Simulation summary

Ag$_3$In (I4/mmm) by r²SCAN -> unit-cell parameter a 4.209 angstrom, unit-cell parameter c 8.283 angstrom, density 9.923 g cm⁻³, mean nearest-neighbour (NN) spacing 2.952 angstrom
Pb2SnS3 (Imm2) by HSE -> computed minimum direct band gap 0.152 eV
SnGeS$_4$ (P2$_1$) by GGA-PBEsol -> electron effective mass 0.37 m_e
BaTl$_2$S$_4$ (Cccm) by LDA (remark: doubtful: it includes the strain energy of another functional's geometry) -> ΔH$_f$ -0.83 eV per atom
Rb$_2$BaThTe$_4$ (P2/m) by PET-OMat-S+D3(BJ) (machine-learned potential) -> softest optical mode frequency at q = 0 (negative if unstable) 38.14 cm⁻¹
Pb$_4$GeSn$_3$ (P-43m) by GGA-PBEsol (remark: without LO-TO splitting) -> highest Γ-point phonon frequency 168 cm⁻¹
FrPtF$_6$ (R-3m) by r²SCAN -> density 5.801 g cm⁻³, mean nearest-neighbour (NN) spacing 2.071 angstrom, minimum distance from F to its nearest neighbors 1.899 angstrom, longest F–X distance (X = first-shell neighbor) 1.899 angstrom
Cd$_2$HgZn$_2$Se$_5$ (R3m) by GGA-PBEsol -> second-order elastic constant C$_{44}$ 15.80 GPa, Poisson's ratio ν$_H$ in the Hill approximation 0.350, longitudinal wave velocity of the polycrystalline aggregate 3.609 km s⁻¹, aggregate shear-wave velocity V$_S$ 1.731 km s⁻¹, elastic Debye temperature θ$_D$ 195.9 K
Mo3WN2 (Pmm2), +2% uniaxial strain along [001], other dimensions held by PET-OMat-S (machine-learned potential) (remark: without LO-TO splitting) -> highest Γ-point phonon frequency 540 cm⁻¹
body-centered cubic Mo, +0.8% equibiaxial strain in (110) by GGA-PBEsol -> volume per atom 15.5 Å^3/atom; vs observed: unstrained Mo (Im-3m): volume 15.58 Å³/atom (diffraction)
BaCo2F6 (P-31m), +2.4% uniaxial strain along [11-20] by HSE -> softest optical mode frequency at q = 0 (negative if unstable) 81.88 cm⁻¹
AgSn4 (I4/mmm) by vdW-DF3-opt1 -> ΔH$_f$ 0.02 eV per atom